First-principles data

We ran r2SCAN on LiZnGe (P-6m2) and found that its calculated band gap is 0.00 eV.
We ran r2SCAN on Mn6Co6BP5 (P21/m) and found that its net moment is 1.14 μB/atom.
When GeAsTe (R3m) is calculated with r2SCAN+D4, the volume is 26.8 Å³/atom.
We ran r2SCAN+rVV10 on Ba2ReO4 (I4/mmm) and found that its energy of formation is -2.56 eV/atom.
When RbBi3F10 (Fm-3m) is calculated with r2SCAN, the net moment is 0.00 μB/atom.
When silver subfluoride (Ag2F) is calculated with r2SCAN, the volume is 14.8 Å³/atom. Experiment gives it a volume of 14.56 Å³/atom (diffraction).
When Sc2BPS6 (P-3) is calculated with HSE06, the calculated band gap is 2.39 eV.
We ran r2SCAN on LaMgCo4 (F-43m) and found that its density is 7.25 g/cm³, its energy above competing phases is 147 meV/atom, its cohesive energy is 4.00 eV/atom and its states at Fermi level is 1.22 per eV per atom.
When CsKBe2O3 (C2/m) is calculated with r2SCAN, the energy of formation is -2.26 eV/atom.
We ran r2SCAN on Hf2ZrN2 (R-3m) and found that its bulk modulus is 217 GPa.
When S4Cl8O7 (P1) is calculated with the learned potential PET-MAD, at its own relaxed structure and not DFT's, the volume in a learned potential, at its own relaxed structure is 23.29 Å³ per atom, the formation energy in a learned potential, at its own relaxed structures is -0.733 eV per atom and the energy above rivals in a learned potential, at its own relaxed structures is 53 meV per atom.
When V2O3F (Pca21) is calculated with r2SCAN+U+rVV10, the net moment is 0.50 μB/atom.
When Lu3AuO4 (Cmcm) is calculated with r2SCAN, the volume is 16.1 Å³/atom.
When KBS2 (Immm) is calculated with r2SCAN+rVV10, the density is 2.15 g/cm³, the energy above competing phases is 71 meV/atom and the cohesive energy is 4.29 eV/atom.
We ran r2SCAN on Y2CrMoO6 (P21/c) and found that its largest atomic moment is 2.30 μB, its magnetisation is 0.00 T and its lead of parallel spins over the best other order is -54 meV per magnetic atom.
We ran r2SCAN+rVV10 on RbNiO2 (I-42d) and found that its density is 4.68 g/cm³, its energy above competing phases is 80 meV/atom and its cohesive energy is 4.15 eV/atom.
When Mn2InSbTe (I4mm) is calculated with r2SCAN, the volume is 28.9 Å³/atom.
We ran r2SCAN on NaH (Fm-3m) and found that its volume is 13.8 Å³/atom. Experiment gives it a volume of 14.53 Å³/atom (diffraction).
When NH4PCl4 (P21) is calculated with r2SCAN+D4, the energy of formation is -0.73 eV/atom.
When VNi2Be3 (P6/mmm) is calculated with r2SCAN, the shear modulus is 121 GPa and the Young's modulus is 297 GPa.
We ran rev-vdW-DF2 on PaTe3 (P21/m) and found that its density is 8.03 g/cm³, its energy above competing phases is -42 meV/atom and its states at Fermi level is 0.80 per eV per atom.
When Li3AuSe2 (Ibam) is calculated with HSE06, the calculated least direct gap is 3.04 eV.
We ran r2SCAN on Y2NiGe2 (C2/m) and found that its energy of formation is -0.89 eV/atom.
We ran r2SCAN+rVV10 on Li2BaAs2 (I4/mmm) and found that its energy of formation is -1.04 eV/atom.